Task: estimate the HSE result for ordered Na2Ba0.5Sr0.5O2 (space group P-3m1, #164).
Answer: calculated band gap 4.28 eV

Q: What does r²SCAN give for HfPt5Zn (space group P4/mmm)?
A: The net spin moment is 0.00 Bohr magnetons per atom.

Task: estimate the HSE result for CrTlGeSeS3 (space group P-1, #2).
Answer: calculated direct band gap 1.69 eV and calculated fundamental gap including spin–orbit effects 1.65 eV

Q: What does r²SCAN give for Ca3Eu2C3P2 (space group Pnma)?
A: The elastic shear modulus is 37 GPa and the Young's modulus is 91 GPa.

Task: estimate the r²SCAN result for the (101) surface of Li8Ca (space group I4/mmm).
Answer: E_vac − EF 2.89 eV

Task: estimate the r²SCAN result for Bi2CaO6 (space group P321, #150).
Answer: density 7.17 g/cm³, energy above the convex hull of competing phases 18 meV atom⁻¹ and energy of cohesion 4.12 eV atom⁻¹

Task: estimate the RPBE result for Pd5TaTe (001) (space group P4/mmm, #123) (remark: relaxed again to a volume 8% larger than its try's).
Answer: Ead of H using RPBE 0.04 eV

Q: What does r²SCAN give for Re2W7B4C7 (space group Pmm2, #25)?
A: The bulk modulus K is 390 GPa.

Q: What does r2SCAN+rVV10 give for ScBi (space group P63/mmc)?
A: The net spin moment is 0.00 Bohr magnetons per atom.

Task: estimate the r²SCAN result for Zr5O2 (22-1) (space group C2/c, #15).
Answer: E_vac − EF 3.61 eV

Q: What does HSE06 with spin-orbit coupling give for Y2Bi4O8Te (space group I4/mmm)?
A: The calculated band gap is 0.51 eV.

Q: What does r²SCAN give for PdAs2 (space group Pa-3)?
A: The density is 7.76 g/cm³, the energy of cohesion is 3.62 eV atom⁻¹ and the N(EF) is 0.148 per eV per atom.
Experimentally, it has a density of 7.9 g/cm³.

Task: estimate the r2SCAN+rVV10 result for BiCsO2 (4-1-32) (space group R-3, #148).
Answer: surface energy 0.34 J m⁻²

Q: What does r²SCAN give for Cr6Lu3LaO24 (space group C2, #5)?
A: The elastic shear modulus is 28 GPa and the Young's modulus is 76 GPa.

Q: What does r2SCAN+rVV10 give for Si7C7F (space group P-3m1, #164)?
A: The net spin moment is 0.00 Bohr magnetons per atom.

Q: What does r²SCAN give for V8Bi7PbO32 (space group P1, #1)?
A: The density is 6.72 g/cm³, the energy above the convex hull of competing phases is 20 meV atom⁻¹ and the energy of cohesion is 5.15 eV atom⁻¹.

Q: What does GGA-PBEsol give for AlZnCuPt4Li (space group P4/mmm, #123)?
A: The V/N is 13.5 A^3/atom.

Q: What does r²SCAN give for Al3AuLa (103) (space group I4mm, #107)?
A: The surface energy is 1.37 J m⁻².

Q: What does r²SCAN give for the (10-2) surface of Zr5Pd5Cu2Au8 (space group P2/c)?
A: The surface energy is 1.67 J m⁻².

Q: What does HSEsol give for GdHg16Be3PSe19 (space group P1)?
A: The density is 7.81 g/cm³ and the energy above the convex hull of competing phases is 59 meV atom⁻¹.

Task: estimate the r²SCAN result for Ni7YO12 (110) (space group Im-3, #204).
Answer: adsorption energy E_ads of H at the r2SCAN level -1.88 eV

Q: What does r²SCAN give for ZrTe2O6 (space group P21/c, #14)?
A: The formation energy is -1.95 eV atom⁻¹.

Task: estimate the r2SCAN+rVV10 result for ordered Sn0.125Ge0.75Si0.125 (space group I-4, #82).
Answer: density 5.14 g/cm³, energy above the convex hull of competing phases 32 meV atom⁻¹ and energy of cohesion 4.05 eV atom⁻¹

Q: What does HSE give for Sr7Ge2S6 (space group Fmm2, #42)?
A: The calculated direct band gap is 2.38 eV and the calculated fundamental gap including spin–orbit effects is 2.30 eV.

Q: What does HSE give for ZrZnS (space group P4/nmm, #129)?
A: The V/N is 17.8 A^3/atom.

Task: estimate the HSEsol result for S4O11 (space group P1, #1).
Answer: calculated band gap 4.17 eV

Q: What does r²SCAN give for hexagonal iron monogermanide (space group P6/mmm, #191)?
A: The bulk modulus K is 116 GPa.
In experiments on it, the bulk modulus is 135 GPa (hexagonal kagome parent cell, single crystal, high-pressure single-crystal XRD).

Q: What does r²SCAN give for CoNi8Ga3 (space group C2/m)?
A: The V/N is 11.2 A^3/atom.

Task: estimate the r²SCAN result for Ga2Mo2TaB4 (space group Immm, #71).
Answer: bulk modulus K 250 GPa

Q: What does r²SCAN give for ZnIrHf (001) (space group Cmcm, #63)?
A: The E_vac − EF is 4.23 eV.

Task: estimate the r2SCAN+rVV10 result for La2K2Se3 (space group R-3m, #166).
Answer: net spin moment 0.00 Bohr magnetons per atom

Task: estimate the HSE06+D3 result for ordered W0.625Mo0.375SeS2 (space group C2, #5).
Answer: V/N 21.6 A^3/atom